Calculated properties

HSE06 run on rock-salt InN (No. 225), -1% [111] uniaxial strain finished: calculated min. direct gap = 1.922 eV, strain energy E_s = 1.314 meV per atom, uniaxial stress σ (positive in tension) = -3.364 GPa [experiment: unstrained InN (P63mc): band gap 0.7 eV (photoluminescence)]
DD-RSH-CAM run on RhAl3S6 (R-3), +0.8% uniaxial strain along [0001] finished: calculated min. direct gap = 2.330 eV
LDA run on MoO2I2 (No. 9), at the lattice parameters of MoO2Br2 finished: calculated min. direct gap = 0.295 eV
GGA-PBEsol run on chalcopyrite ZnSnN2 (I-42d), at 7.5 GPa (remark: doubtful: the gap is so narrow that the bands may be crossed or inverted) finished: calculated min. direct gap = 0.116 eV
DD-RSH-CAM run on Ga2Al2SbAs3 (No. 25), +1.5% biaxial strain parallel to (001), zero out-of-plane strain finished: calculated min. direct gap = 1.282 eV
PBE0-1/3 run on Sr6Te2S3Se (No. 5) finished: calculated min. direct gap = 4.407 eV
r²SCAN run on rutile SnO2 (P42/mnm), -2.4% biaxial strain in the (100) plane finished: calculated min. direct gap = 2.090 eV [experiment: unstrained SnO2 (P42/mnm): band gap 3.6 eV (300 K, optical)]
r2SCANh run on AlInP2 (No. 115), ε_biax = -1.5% in the (100) plane finished: calculated min. direct gap = 2.062 eV [experiment: Al0.5In0.5P (alloy, F-43m): smallest direct gap 2.69 eV (film, 5 K)]
GGA-PBEsol run on HfK2TeO6 (No. 225), +1.2% [001] uniaxial strain finished: calculated min. direct gap = 2.372 eV
GGA-PBEsol run on ZnCd3Se3Te (No. 6), -2.4% biaxial strain parallel to (010), zero out-of-plane strain finished: calculated min. direct gap = 0.771 eV
PBE0-1/3 run on Ga2PAs (No. 156), +2.25% [11-20]/[1-100] shear strain finished: calculated min. direct gap = 2.674 eV [experiment: GaP0.5As0.5 (alloy, F-43m): smallest direct gap 2.04 eV (polycrystal, 1e+17 carriers per cm³, 300 K, electroreflectance)]
TASK run on Mg2Zn3O5 (I4/mmm), +2% biaxial strain in the (001) plane finished: calculated min. direct gap = 4.390 eV [experiment: Zn0.6Mg0.4O (alloy, wurtzite, P63mc): optical gap 4.35 eV (film, 298 K, direct-gap plot, excitonic edge, barrier layer, optical transmittance)]
DD-r2SCANH run on TiMgO3 (No. 63) finished: calculated min. direct gap = 4.391 eV [experiment: TiMgO3 (geikielite, R-3): band gap 3.7 eV]
SCAN+rVV10 run on Sn2MgS3 (No. 71), at the lattice parameters of MgPb2S3 finished: calculated min. direct gap = 0.970 eV
HSE03 run on Rb3AuI2 (Immm) finished: calculated min. direct gap = 3.737 eV, m_h* (harmonic average over directions) = 2.914 m0, VRH shear modulus G = 4.95 GPa, E_VRH = 12.66 GPa, VRH Poisson's ratio = 0.278, longitudinal wave velocity of the polycrystalline aggregate = 2.026 km s⁻¹
GW (G₀W₀@r2SCAN) run on MgSiO3 (No. 72), +3.38% [001]/[010] shear strain finished: calculated min. direct gap = 7.730 eV [experiment: unstrained MgSiO3 (enstatite, Pbca): band gap 8.8 eV (300 K, normal-incidence specular reflectance)]
DSH run on Ga2CuLiSe4 (No. 121) finished: calculated min. direct gap = 2.160 eV
GGA-PBEsol run on KNa2LaI6 (R3) finished: calculated min. direct gap = 3.228 eV
DD-PBE0 run on WZ InP finished: calculated min. direct gap = 1.244 eV [experiment: InP (P63mc): band gap 1.42 eV (nanostructure, 300 K, photoluminescence)]
B3LYP run on Ga2BP3 (No. 156), -1.2% [0001] uniaxial strain finished: calculated min. direct gap = 2.103 eV
HSE06 run on Hg3MgS2Te2 (No. 6), ε_biax = +1.6% in the (001) plane finished: calculated min. direct gap = 0.496 eV
HSE06+D3(BJ) run on Sb4S3SeTe2 (No. 160) finished: calculated min. direct gap = 0.459 eV
HISS+SOC run on AgMgCsS2 (No. 67) finished: calculated min. direct gap = 3.761 eV, VRH shear modulus G = 8.89 GPa, E_VRH = 23.31 GPa, VRH Poisson's ratio = 0.311, longitudinal wave velocity of the polycrystalline aggregate = 2.879 km s⁻¹, transverse sound velocity v_t of the polycrystalline aggregate = 1.507 km s⁻¹
HSE06 run on La4N2Se3 (No. 15) finished: calculated min. direct gap = 2.437 eV